Calculated properties

r²SCAN predicts that Hf$_{2}$Au$_{8}$Zn (space group #71) has a volume of 18.0 Å3/atom. r²SCAN predicts that Ni$_{2}$AuIn$_{2}$ (space group #127) has a volume of 16.0 Å3/atom. GAM predicts that LaHS$_{2}$ (space group #11) has a volume of 23.2 Å3/atom. GGA-PBEsol predicts that Zr3RuO (space group Cmcm) has a volume of 16.3 Å3/atom. r²SCAN predicts that Na$_{2}$CuAs (space group #63) has a volume of 20.8 Å3/atom. GGA-PBEsol predicts that SrNi4In2 (space group I4/mcm) has a volume of 16.9 Å3/atom. WC gives ScPtCu (space group #107) a volume of 15.6 Å3/atom. SevenNet-l3i5 (machine-learned potential) gives Cs$_{6}$AgAu$_{3}$I$_{2}$ (space group #5) a volume of 54.4 Å3/atom. GGA-PBEsol predicts that BaRhPdSb2 (space group P4/nmm) has a volume of 23.0 Å3/atom. As measured, ZrGeO4 (I41/a) has a volume of 10.41 Å³/atom (diffraction). SevenNet-l3i5 (machine-learned potential) gives ZrGeO4 (space group P4/nbm) a volume of 10.7 Å3/atom. PET-OMAD-S (machine-learned potential) predicts that Hf4RuZn3 (space group P4/mmm) has a volume of 17.2 Å3/atom. r2SCAN+D3(BJ) predicts that Pt3TeSe2S3 (space group Cm) has a volume of 20.3 Å3/atom. GGA-PBEsol gives Ba2SnIn (space group Cm) a volume of 44.4 Å3/atom. GGA-PBEsol gives Rb$_{2}$HfCl$_{6}$ (space group #148) a volume of 28.6 Å3/atom. BLYP predicts that BaSrSi (space group #62) has a volume of 38.1 Å3/atom. HSE gives Ba3SrRh2H10 (space group Pmm2) a volume of 15.6 Å3/atom. r²SCAN predicts that PrNi2In (space group Pmma) has a volume of 18.6 Å3/atom. GGA-PBEsol predicts that CuAgZnBr$_{4}$ (space group #16) has a volume of 27.0 Å3/atom. HSE gives RbKMg6Cd2P6 (space group Fmm2) a volume of 24.4 Å3/atom. PET-MAD-S 1.6+D3(BJ) (machine-learned potential) gives MgAg$_{2}$SiTe$_{4}$ (space group #121) a volume of 30.6 Å3/atom. PET-OMat-S (machine-learned potential) predicts that SrGa2Si2 (space group P-3m1) has a volume of 23.1 Å3/atom. GGA-PBEsol predicts that Li$_{2}$NiO$_{3}$ (space group #12) has a volume of 7.9 Å3/atom. PET-MAD-S 1.6 (machine-learned potential) predicts that La2Se3 (space group P21/m) has a volume of 30.5 Å3/atom. In the lab, Cu2HgGeS4 (I-42m) shows a volume of 19.84 Å³/atom (diffraction). GGA-PBEsol gives stannite-type Cu$_{2}$HgGeS$_{4}$ a volume of 19.6 Å3/atom. HSE gives TaTi4WRu6 (space group Imm2) a volume of 14.5 Å3/atom. Experiment gives TiO2 (P42/mnm) a volume of 10.41 Å³/atom (diffraction). rigid-ion Morse (force field) gives TiO$_{2}$-II (space group #60) a volume of 10.4 Å3/atom. r²SCAN gives CsIBrF (space group #139) a volume of 35.9 Å3/atom. r²SCAN gives SrSbAsO$_{6}$ (space group #149) a volume of 13.5 Å3/atom. r2SCAN+SOC gives Hf4MoWSi4 (space group P4/m) a volume of 16.5 Å3/atom. WC predicts that NaLa$_{2}$TlSe$_{2}$S$_{2}$ (space group #10) has a volume of 28.8 Å3/atom. MACE-MPA-0 (machine-learned potential) predicts that Y$_{3}$CuO (space group #63) has a volume of 20.5 Å3/atom. r²SCAN predicts that Ni$_{2}$AgCu$_{3}$ (space group #123) has a volume of 12.0 Å3/atom.